DFT results

1. ordered InP₀.₈₇₅As₀.₁₂₅ [P3m1]: PBEsol lowest optical phonon at the zone centre (negative if imaginary) 25.36 cm⁻¹, mean lattice thermal conductivity at 300 K 32.21 W/(m K), lattice thermal conductivity across the c axis at 300 K 35.06 W/(m K), lattice thermal conductivity along the c axis at 300 K 26.49 W/(m K), mean lattice thermal conductivity at 300 K with a single isotope of each element 32.35 W/(m K)
2. In₂MgSe₄ [I4̄2m]: r2SCAN lowest optical phonon at the zone centre (negative if imaginary) 65.26 cm⁻¹, mean electronic relative permittivity 5.950, long-wavelength refractive index (mean over directions) 2.439
3. In₂AuAg [Amm2]: PET-OMat-S (machine-learned potential) lowest optical phonon at the zone centre (negative if imaginary) 41.08 cm⁻¹
4. Co2Pt2IrAl [P4mm]: HSE06 lowest optical phonon at the zone centre (negative if imaginary) 73.44 cm⁻¹
5. MnB₄ [Pnnm]: r2SCAN lowest optical phonon at the zone centre (negative if imaginary) 282.0 cm⁻¹
6. cubic SnO₂ [Pa3̄]: rigid-ion Morse (force field) lowest optical phonon at the zone centre (negative if imaginary) 129.4 cm⁻¹
7. β-cristobalite-type GeO2 [I-42d]: PBEsol lowest optical phonon at the zone centre (negative if imaginary) 145.6 cm⁻¹, mean lattice thermal conductivity at 300 K 9.992 W/(m K), lattice thermal conductivity across the c axis at 300 K 11.24 W/(m K), mean lattice thermal conductivity at 300 K with a single isotope of each element 10.13 W/(m K) [measured: GeO2 (P42/mnm): thermal conductivity = 52.9 W/(m K) (film, 1100 nm, along c, 300 K, time-domain thermoreflectance)]
8. MnTi₇Ge₄ [C2/m], +0.8% (001) biaxial strain: r2SCAN lowest optical phonon at the zone centre (negative if imaginary) 37.63 cm⁻¹
9. gamma-nitrogen (N): HSE06+D3 lowest optical phonon at the zone centre (negative if imaginary) 30.13 cm⁻¹
10. ZrHfCa₂SbP₃ [Pm], -1% (001) biaxial strain: PBEsol lowest optical phonon at the zone centre (negative if imaginary) 82.21 cm⁻¹
11. YNaSeTe [I2₁2₁2₁], +0.8% (001) biaxial strain: r2SCAN lowest optical phonon at the zone centre (negative if imaginary) 59.30 cm⁻¹, mean electronic relative permittivity 5.081, long-wavelength refractive index (mean over directions) 2.254
12. Co₅W [P6̄2m]: SevenNet-0 (machine-learned potential) lowest optical phonon at the zone centre (negative if imaginary) 131.0 cm⁻¹
13. CoMgGe [P4/nmm]: HISS lowest optical phonon at the zone centre (negative if imaginary) 158.1 cm⁻¹
14. FeRh3Al2 [P4/mmm]: optPBE-vdW lowest optical phonon at the zone centre (negative if imaginary) 107.9 cm⁻¹
15. ordered TaIn₀.₅Al₀.₅ [I4̄m2]: PBEsol lowest optical phonon at the zone centre (negative if imaginary) 92.08 cm⁻¹, resistivity from phonons at 300 K (in the basal plane) 50.90 μΩ cm, resistivity from phonons at 300 K (along c) 22.05 μΩ cm, electron-phonon coupling constant λ 0.548, electrons' mean free path at 300 K 4.044 nm
16. V4Ni [C2/m]: MEAM (force field) lowest optical phonon at the zone centre (negative if imaginary) 145.4 cm⁻¹
17. IrLiS₂ [P3̄m1]: r2SCAN+D3(BJ)-ATM lowest optical phonon at the zone centre (negative if imaginary) 175.7 cm⁻¹, mean electronic relative permittivity 10.20, long-wavelength refractive index (mean over directions) 3.194
18. InTi₃N [Cmmm]: MACE-MPA-0 (machine-learned potential) lowest optical phonon at the zone centre (negative if imaginary) 48.35 cm⁻¹
19. Au₄Tl₂KRbTe₄ [C2/m]: PBEsol lowest optical phonon at the zone centre (negative if imaginary) 26.68 cm⁻¹
20. LaCaNaF₆ [P3]: r2SCAN lowest optical phonon at the zone centre (negative if imaginary) 93.78 cm⁻¹
21. PdNiMo₂Ti₈ [I4/mmm]: EAM (force field) lowest optical phonon at the zone centre (negative if imaginary) 71.51 cm⁻¹
22. Al₃GaAs₂PSb [Pm], +0.5% (001) biaxial strain: PET-OMAD-S (machine-learned potential) lowest optical phonon at the zone centre (negative if imaginary) 51.11 cm⁻¹
23. AuBiS2 [R-3m], -1.5% biaxial strain in the (0001) plane: WC lowest optical phonon at the zone centre (negative if imaginary) 42.96 cm⁻¹
24. Mn₂TiCrTa₂ [C2/m], fixed Ta₂CrMn₂Co cell: PET-OMat-S (machine-learned potential) lowest optical phonon at the zone centre (negative if imaginary) 156.6 cm⁻¹